Calculated properties

1. RuN2 in Pnnm: WC volume 9 Å³/atom
2. Ag2Cu3Al2 in R3m, neutral missing copper atom (next to 6 Al and 6 Cu), vs. pure elements, 28 atoms/cell: DFT (r2SCAN) formation energy 0.9 eV
3. ordered Mg0.25Zn0.75Te, (11-20)-oriented film, thickness of about 11 Å, with substitution of the outermost Te by O: DFT (r2SCAN) ionization energy 5.4 eV
4. Pd2AgSn in Fm-3m, (110) surface, 4.5 Å film: hybrid DFT (HSE06) calculated band gap 0.0 eV
5. Mn2PtNi9 in Cmmm, neutral missing nickel atom (site 4 of 4), simulation box of 24 atoms: DFT (r2SCAN) density of states within about 0.4 eV of the Fermi level 0.824 states/eV per atom, spin polarisation near the Fermi level -50.12 %, net spin moment of the cell 27.28 μB, largest spin moment on one atom 3.715 μB
6. Fe4InAl3 in Pmmm: DFT (PBEsol) lattice constant a 2.924 Å, lattice constant b 4.119 Å, lattice constant c 8.220 Å, density 7.030 g/cm³, mean distance to the nearest neighbour 2.474 Å, mean distance from In to its 8 nearest neighbours 2.567 Å
7. mitrofanovite Pt3Te4 in R-3m: rev-vdW-DF2 density of states within about 0.4 eV of the Fermi level 0.335 states/eV per atom
8. Mg2IrSi2 in P4/mbm, (100) surface plane, film thickness 9.3 Å: HSE12s+SOC calculated band gap 0.0 eV
9. SnSiCo6Ge4 in P6/mmm: PBEsol+DMFT largest lasting moment of a d shell in the paramagnet 0.093 μB, largest instantaneous moment of a d shell 1.377 μB, mass enhancement of the quasiparticles 1.263
10. Pd9CuIn2 in P4/mmm, neutral copper antisite on the indium site, vs. pure elements, 24 atoms/cell: DFT (PBEsol) formation energy 1.7 eV
11. ZrCo3B2 in R-3m, tantalum-for-zirconium substitution (site 1 of 2), 1 in every 6 substituted: r2SCAN+SOC substitution energy 0.5 eV
12. YAuSi in P-62m: PET-OMat-S (machine-learned potential) volume 20 Å³/atom; vs lab value: YAuSi (P63mc): volume 20.03 Å³/atom (diffraction)
13. SbBrCl3 in P1, iodine-for-bromine substitution (site 1 of 2), 1 in every 6 substituted: HSE06+D3(BJ) calculated gap between filled and empty levels 1.974 eV
14. SrCaRuH6 in F-43m: r2SCANh volume 11 Å³/atom
15. ScPd7Ge2 in I4/mmm, (100) surface plane, film thickness 6.0 Å: DFT (PBEsol) density of states within about 0.2 eV of the Fermi level 0.421 states/eV per atom
16. ordered CoSi0.25Ge0.75 in Cm: BEEF-vdW formation energy -0.2 eV/atom